With r2SCAN, we obtain for ordered Ti0.25Hf0.25Zr0.5 in #123 a basal-plane resistivity due to electron-phonon scattering at 300 K of 41.78 μΩ cm, a c-axis ρ_e-ph at 300 K of 43.62 μΩ cm, a λ_e-ph of 1.279 and a 300 K electron mean free path of 1.753 nm.

Experiment gives unstrained SrTiO3 (cubic perovskite, Pm-3m) a highest zone-centre phonon of 544 cm⁻¹ (single crystal, 300 K, infrared ellipsometry). Calculations on antiferrodistortive strontium titanate (shear strain of +3.6% between the [110] and [001] directions) with r2SCAN (remark: without LO-TO splitting) yield a highest-frequency Γ mode without LO–TO splitting of 832 cm⁻¹.

Calculations on HgCd2Sn2Te5 in #44 with PBEsol yield a lowest q = 0 optical phonon frequency ν_opt (minus sign if imaginary) of 26.69 cm⁻¹.

Experiment gives unstrained TaFeSb (F-43m) a band gap of 0.53 eV (room-temperature FTIR reflectance). Calculations on half-Heusler TaFeSb (+2.4% biaxial strain parallel to (111), zero out-of-plane strain) with LDA yield a theoretical E_g of 0.80 eV.

Calculations on Sc2ZrPdPt2 in C2/c with PET-OMat-S (machine-learned potential) yield a G_H of 41.67 GPa, an aggregate Young's modulus Y (VRH) of 112.9 GPa, a maximum phonon frequency at Γ (simulation cell) of 221.6 cm⁻¹, a Voigt-Reuss-Hill Poisson ratio ν_VRH of 0.354, a polycrystalline longitudinal sound velocity of 4.335 km s⁻¹ and an isotropic aggregate V_S of 2.059 km s⁻¹.

Calculations on BaSrHf2O6 in #146 (at 2.5 GPa) with PBEsol yield a theoretical lowest direct band-gap energy E_dir of 4.595 eV.

Calculations on ScInO in #166 with HSE06 yield a mean atomic volume of 17.6 Å³/atom.

Calculations on Ge2N2O in Imm2 (+1.6% biaxial strain in the (001) plane, other dimensions held) with HSE06 yield a theoretical lowest direct band-gap energy E_dir of 4.245 eV.

With r2SCAN+SOC, we obtain for TaNb5S6 in #162 ((0001)-plane biaxial strain: +2%) (remark: doubtful) an energy relative to the unstrained structure of 10.90 meV/atom.

With vdW-DF-C09, we obtain for Ba2Sr2O3 in #35 an isotropic aggregate V_S of 1.496 km s⁻¹ and an elastic-constant Debye temperature T_D of 166.6 K.

Calculations on La3CuSnSe7 in #173 ((0001)-plane biaxial strain: -2.4%) with PBEsol yield a lowest q = 0 optical phonon frequency ν_opt (minus sign if imaginary) of 33.79 cm⁻¹.

Calculations on CaMg2Ag2 in #139 with r2SCAN yield a mass density of 4.347 g/cm3, an average nearest-neighbor distance ⟨d_NN⟩ of 2.868 Å, an a-axis length of 4.303 Å, a c-axis length of 12.56 Å and an average nearest-neighbor distance at the 5-coordinate Ag site of 2.779 Å.

With r2SCAN, we obtain for TaNbWCu in #99 a mass density of 13.57 g/cm3, an average nearest-neighbor distance ⟨d_NN⟩ of 2.742 Å, an a-axis length of 3.255 Å, a c-axis length of 6.020 Å and an average nearest-neighbor distance at the 8-coordinate Cu site of 2.740 Å.

Calculations on Ba3SnTe4 in #221 with PBEsol yield an effective mass of electrons of 0.14 m_0.

With HSE06, we obtain for TiAl5 in #12 (in the NiAl5 lattice) a DOS near E_F (about ±0.2 eV) of 0.463 states/eV per atom.

Calculations on Ti2Pt2GeSi in R3m (-2.25% uniaxial strain along [0001], other dimensions held) with r2SCAN yield an energy relative to the unstrained structure of 8.692 meV/atom and a stress along the uniaxial loading direction (positive for tension) of -7.168 GPa.